defect chalcopyrite zinc thiogallate (I-4) by GGA-PBE => computed electronic band gap 2.27 eV
Pt3RhO8 (P2/m) by HSE03 => max. atomic spin moment ms 0.402 μB
Be2CsBO3F2 (R32) by r2SCAN meta-GGA => computed min. direct gap 6.702 eV [observed: optical gap 8.23 eV (UV absorption edge)]
VNbTaN3 (P3m1) by SevenNet-l3i5 (machine-learned potential) => elastic constant C44 87.69 GPa
OsCaO3 (I4/mcm), [110] axis strained uniaxially by +0.75% by GGA-PBE => cell volume per atom 12.1 Å3/atom
bismuth(III) telluride, 2D sheet, uniaxial Δa/a0 = +2%, with a the shortest lattice vector by RPBE+D3 => computed min. direct gap 1.182 eV
Al4YN5 (R-3m) by GGA-PBEsol => me* 0.47 m_e
CuGaO2 (R3m), +2.25% uniaxial strain along [11-20], other dimensions held by GGA-PBEsol => mean nearest-neighbour distance 1.906 angstrom, minimum first-shell coordination distance d_min of Ga 1.854 angstrom, longest Ga bond length in the first coordination shell 1.978 angstrom
Sn2PbBaO6 (P4/mmm), [001] axis strained uniaxially by +0.5% by r2SCAN meta-GGA => computed min. direct gap 2.573 eV
CuPt-ordered In0.5Al0.5P (R3m) by PET-MAD-S 1.6 (machine-learned potential) => ΔHf -0.53 eV per atom
B4As3Sb (Cm), -3% isotropic strain within the (001) plane by GGA-PBEsol (remark: without LO-TO splitting) => highest-frequency Γ mode without LO–TO splitting 743 1/cm
SnSiGe2 (I-42d), -2% biaxial strain in the (001) plane by GGA-PBEsol => lowest zone-centre optic mode frequency (negative when imaginary) 59.11 1/cm
ordered ZnSe0.5Te0.5 (P3m1) by DFT-LDA => me* 0.08 m_e
cupric sulfide (P4_2/mmc), [110] axis strained uniaxially by -1.5% by r2SCAN+D4 => density of states N(E) averaged over approximately EF ± 0.2 eV 0.382 states/eV per atom, mean Fermi speed 6.338 10⁵ m/s, strain energy -0.040 meV atom⁻¹, σ (uniaxial, tension positive) 0.041 GPa
Pb2ZrRuO6 (C2/m) by GGA-PBEsol (remark: doubtful: it includes the strain energy of another functional's geometry) => ΔHf -1.77 eV per atom
Fe2MoB4 (Immm), [010] axis strained uniaxially by -1.5% by PET-OMat-S (machine-learned potential) => cell volume per atom 8.3 Å3/atom [observed: unstrained Fe2MoB4 (Immm): volume 8.47 Å³/atom (diffraction)]